DFT results

* rubidium hexafluorozirconate (Rb2ZrF6) (P-3m1, trigonal): PBE0 volume per atom 18.1 Å3/atom [experiment: volume = 17.60 Å³/atom (diffraction)]
* FeHf2Si2 (C2/m, monoclinic): r²SCAN volume per atom 15.7 Å3/atom